First-principles data

CHGNet 0.3.0 (machine-learned potential) run on trigonal Al3As2Sb (P3m1, #156) finished: volume = 25 Å³/atom
GGA-PBEsol run on rhombohedral Li2Co3NbO8 (R-3m, #166), neutral cobalt-site vacancy (V_{Co}), 28-atom cell finished: mean outward shift of the defect site's first shell of neighbours = 0.156 Å, largest shift of a host atom = 0.309 Å
vdW-DF-C09 run on orthorhombic NbAl (Cmmm, #65), substitutional zinc on the aluminum site (Zn_{Al}) (site 2 of 2), 5.56% Zn finished: density of states within about 0.4 eV of the Fermi level = 0.539 states/eV per atom
PET-MAD-S 1.6+D3(BJ) (machine-learned potential) run on Mo4S5Te3 (Pm) finished: formation energy = -0.7 eV/atom
GGA-PBEsol run on tetragonal Cd2ZnS2Se (I-4m2, #119), neutral cadmium-site vacancy (V_{Cd}), 30-atom cell, from the pure elements finished: formation energy = 3.0 eV
HSE run on 1T-hafnium disulfide (P-3m1, #164) finished: calculated band gap = 1.6 eV [experimental value: band gap = 2.02 eV (300 K, transmittance and thermoreflectance)]
GGA-PBE run on LaTi2TaO8 (I-4m2), (100) surface, 7.1 Å film finished: electron affinity = 3.7 eV
GGA-PBEsol run on γ-nickel, (110) facet, 3.7 Å film finished: density of states within about 0.2 eV of the Fermi level = 1.855 states/eV per atom, spin polarisation near the Fermi level = -82.12 %, largest spin moment on one atom = 0.792 μB